Task: estimate the hybrid DFT (HSE06) result for Sb2ScAlO6 (space group R3m).
Answer: formation energy -2.30 eV atom⁻¹

Q: What does r²SCAN+D3(BJ) give for a sheet of Ti2TeSe6 (space group C2/m) (2 layers)?
A: The average nearest-neighbor distance is 2.571 Å, the vertical distance between the top and bottom atoms is 9.349 Å and the average interlayer spacing is 6.195 Å.

Q: What does MACE-MPA-0 (machine-learned potential) give for In3Sn (space group I4/mmm) (remark: doubtful: it relaxed to a cell whose proportions differ from the given one's by over 8%)?
A: The formation energy is 0.01 eV atom⁻¹.

Q: What does PET-MAD-S 1.6 (machine-learned potential) give for MoIr3 (space group P6_3/mmc)?
A: The volume per atom is 14.5 Å^3/atom.
Experiment gives it a volume of 14.29 Å³/atom (diffraction).

Q: What does DFT (LDA) give for the (10-10) surface of La6In2Al (space group P-62m) (7.3 Å film) (remark: doubtful: it includes the strain energy of another functional's geometry)?
A: The specific surface energy is 0.97 J/m2.

Task: estimate the DFT (r2SCAN) result for the Ge(Al) defect (next to 6 Al, 4 Co, 3 Ir and 1 Ni) in IrCo2NiAl4 (space group R-3m) (substitution level 1/16).
Answer: D(E) averaged from about 0.4 eV below to about 0.4 eV above EF 0.228 states/eV per atom, spin polarisation of the electronic states near the Fermi level 25.07 %, total spin magnetic moment of the cell 7.361 Bohr magnetons and maximum spin magnetic moment on a single atom 0.957 Bohr magnetons

Task: estimate the hybrid DFT (HSE06) result for the (010) facet of Rb3LuF6 (space group C2/m) (13.1 Å thin film).
Answer: VBM depth below vacuum 8.69 eV

Q: What does DFT (LDA) give for Y5Ge2O12 (space group C2/m)?
A: The D(E) averaged from about 0.4 eV below to about 0.4 eV above EF is 0.620 states/eV per atom.

Task: estimate the DFT (PBEsol) result for the (101) facet of Ca3Al2O6 (space group I4/mmm) (7.2 Å thin film).
Answer: calculated Eg 2.91 eV

Q: What does HSE06+D3(BJ) give for Zr2Pt4S6AsSe5 (space group P3m1) (middle pair)?
A: The D(E) averaged from about 0.4 eV below to about 0.4 eV above EF is 0.162 states/eV per atom.

Task: estimate the DFT (r2SCAN) result for the (001) surface of RbBeI3 (space group C2/m) (12.0 Å film).
Answer: specific surface energy 0.05 J/m2

Task: estimate the PET-OMat-S (machine-learned potential) result for the (110) facet of Fe3GaAl2 (space group P4/mmm) (8.1 Å thin film).
Answer: specific surface energy 1.54 J/m2

Task: estimate the r²SCAN+SOC result for Al substituting for B in Sc2Ni6B (space group Fm-3m) (1 in 4) (remark: doubtful: it includes the strain energy of another functional's geometry).
Answer: substitution energy E_sub 1.36 eV

Q: What does PET-OMat-S (machine-learned potential) give for PtTeSe2S2 (space group P1) (remark: doubtful: it includes the strain energy of another functional's geometry)?
A: The mixing energy relative to PtTeSe4 and PtTeS4 in the C2/m structure is 8.138 meV/atom.

Q: What does hybrid DFT (HSE06) give for a neutral Sb vacancy (site 3 of 7) in InGa7PSb7 (space group Cm) (32-atom cell, from the pure elements) (remark: doubtful: it includes the strain energy of another functional's geometry)?
A: The defect formation energy is 3.11 eV.

Task: estimate the hybrid DFT (HSE06) result for AlBPSb (space group P3m1).
Answer: elastic constant C44 48.08 GPa, ν_VRH 0.221, longitudinal sound speed in the polycrystalline material 6.671 km/s, polycrystalline transverse sound velocity 3.992 km/s and Debye temperature (elastic) 490.0 K

Task: estimate the DFT (r2SCAN) result for the (100) facet of NbRhPtCu (space group I-4m2) (7.8 Å thin film).
Answer: average nearest-neighbor distance 2.646 Å, film thickness t from the outermost nuclear positions 5.941 Å and separation of the closest pair of atoms 2.605 Å

Task: estimate the DFT (r2SCAN) result for the (001) facet of YNiAu (space group P2_1/c) (6.8 Å thin film).
Answer: D(E) averaged from about 0.2 eV below to about 0.2 eV above EF 0.619 states/eV per atom

Q: What does DFT (LDA) give for the C(N) defect in Sc3SnN2 (space group P6_3/mmc) (substitution level 1/12)?
A: The D(E) averaged from about 0.4 eV below to about 0.4 eV above EF is 0.265 states/eV per atom.

Task: estimate the LAK result for the (001) facet of LuAlO3 perovskite (10.2 Å thin film).
Answer: CBM depth below vacuum 2.67 eV

Q: What does DFT (LDA) give for Sc3Se2S (space group Immm) (remark: doubtful: it includes the strain energy of another functional's geometry)?
A: The formation energy is -1.93 eV atom⁻¹.

Q: What does hybrid DFT (HSE06) give for Mg4Pd3In (space group P4/mmm)?
A: The formation energy is -0.68 eV atom⁻¹.

Task: estimate the DFT (r2SCAN) result for MgTaRuIr (space group F-43m).
Answer: a-axis lattice constant 6.235 Å

Task: estimate the DFT (PBEsol) result for the (11-20) surface of YScAu2Ge2 (space group P3m1) (8.7 Å film).
Answer: D(E) averaged from about 0.2 eV below to about 0.2 eV above EF 0.436 states/eV per atom

Task: estimate the r²SCAN+D4 result for the P(In)^{×} defect in InGa3P3As (space group Amm2) (32-atom host supercell, chemical potentials taken from the elemental phases).
Answer: defect formation energy 2.67 eV

Task: estimate the DFT (r2SCAN) result for the Zn(Ru)^{×} defect in RuPtZnAl (space group F-43m) (32-atom host supercell, chemical potentials taken from the elemental phases) (remark: doubtful).
Answer: defect formation energy 0.39 eV

Q: What does DFT (r2SCAN) give for Sn2CdS3 (space group I4/mmm)?
A: The a-axis lattice constant is 4.076 Å, the c is 17.17 Å, the crystallographic density Dx is 5.194 g/cm^3, the average nearest-neighbor distance is 2.645 Å and the average distance between S and its 6 nearest neighbours is 2.876 Å.

Q: What does DFT (PBEsol) give for RuRhCr2P4 (space group Pm) (remark: not the ground state)?
A: The crystallographic density Dx is 7.131 g/cm^3, the average nearest-neighbor distance is 2.301 Å, the a-axis lattice constant is 5.388 Å, the b is 3.083 Å, the c is 6.054 Å and the interaxial angle β in the conventional cell is 90.26 °.

Task: estimate the DFT (r2SCAN) result for the Pb(Sn) defect in Sr2PbO4-type Cd2SnO4 (substitution level 1/4).
Answer: substitution energy E_sub 2.64 eV

Task: estimate the optB88-vdW result for Ge substituting for P (site 1 of 3) in Ga2Al3P5 (space group I-4m2) (1 in 25) (remark: doubtful).
Answer: total spin magnetic moment of the cell 0.115 Bohr magnetons and maximum spin magnetic moment on a single atom 0.029 Bohr magnetons

Q: What does SCAN give for the (11-20) surface of AuAlS2 (space group R-3m) (12.3 Å film) (remark: doubtful: it includes the strain energy of another functional's geometry)?
A: The specific surface energy is 0.61 J/m2.

Q: What does HSEsol give for the (010) facet of KRuPb2O6 (space group P2_1/c) (9.4 Å thin film)?
A: The D(E) averaged from about 0.2 eV below to about 0.2 eV above EF is 0.061 states/eV per atom and the maximum spin magnetic moment on a single atom is 1.493 Bohr magnetons.